First-principles data

r²SCAN run on RuSbTe (Pnma) finished: density = 8.18 g/cm³, energy above competing phases = 212 meV/atom, cohesive energy = 3.87 eV/atom, states at Fermi level = 0.63 per eV per atom [lab value: RuSbTe (arsenopyrite type, P21/c): density = 8.87 g/cm³ (298 K, X-ray density)]
r²SCAN+rVV10 run on rubidium tin oxide (Rb5SnO3) (C2/m, No. 12), (011)-oriented surface finished: work function = 2.24 eV
r²SCAN run on cobalt aluminum silicide (CoAlSi) (F-43m, No. 216) finished: density = 4.67 g/cm³, energy above competing phases = 106 meV/atom, cohesive energy = 4.65 eV/atom, states at Fermi level = 0.62 per eV per atom
r²SCAN+rVV10 run on strontium bismuth oxide (SrBi2O4) (Pbam, No. 55), spin polarization neglected finished: volume = 20.1 Å³ per atom
r²SCAN+rVV10, with faces that a learned potential relaxed and DFT didn't run on Sr2Au3 (R-3m) finished: formation energy of a 5 nm particle, from slabs that a learned potential relaxed and DFT didn't = -0.533 eV per atom
r²SCAN run on La-Mg-Al compound La6Mg19Al4 (F-43m, No. 216) finished: bulk modulus = 44 GPa
r²SCAN+U run on CeGaO3 (Pnma) finished: bulk modulus = 182 GPa
r²SCAN run on Er-Pt-Ga compound ErPt2Ga (P6_3/mmc, No. 194), (10-11)-oriented surface finished: surface energy = 1.53 J/m²
r²SCAN run on nickel osmium silicide (Ni24OsSi7) (Pm-3m, No. 221) finished: bulk modulus = 242 GPa
HSEsol run on indium niobium nitride (InNbN2) (P6_3/mmc, No. 194) finished: theoretical band gap = 0.65 eV
r²SCAN run on bismuth gallium oxide (Bi3Ga5O12) (Pm, No. 6) finished: formation energy = -1.78 eV per atom
HSE06 run on MoO3 (P63cm) finished: theoretical least direct gap = 3.30 eV [lab value: MoO3 (orthorhombic alpha-MoO3, Pnma): smallest direct gap = 3.2 eV (nanostructure, diffuse reflectance spectroscopy)]